rev-vdW-DF2 gives Mo2NbTaS8 in Pm (-3.6% uniaxial deformation along [010], cell otherwise fixed) a density of states within about 0.4 eV of the Fermi level of 0.507 states/eV per atom. GGA-PBE predicts that AlGaPSb in I212121 has a formation energy of -0.27 eV/atom. optB88-vdW gives a nanosheet of TiSSe a density of states within about 0.2 eV of the Fermi level of 0.215 states/eV per atom. GGA-PBE predicts that AlB2-type yttrium diboride (+2% equibiaxial strain in (0001), other strain components zero) has a lowest optical phonon at the zone centre (negative if imaginary) of 334.2 cm⁻¹. r2SCAN+rVV10 gives GaB3N2P2 in Cm a density of states within about 0.2 eV of the Fermi level of 0.148 states/eV per atom. GGA-PBEsol gives VTaK2O6 in Amm2 ((001) plane strained biaxially by -1.5%) a longest distance from K to its first shell of neighbours of 2.836 Å and a strain normal to the (001) plane of 1.106 %. GGA-PBE predicts that a nanosheet of VSSe (biaxial strain ε∥ = +0.5%) (remark: without LO-TO splitting) has a highest zone-center phonon frequency of 401 cm-1. RPBE gives ordered Mg0.25Zn0.75S in Pm (uniaxial strain ε = +2.4% along [010]) a calculated smallest direct gap of 2.338 eV. In the lab, Mg0.25Zn0.75S (alloy, P63mc) shows a band gap of 3.95 eV (film, 300 K, optical transmission).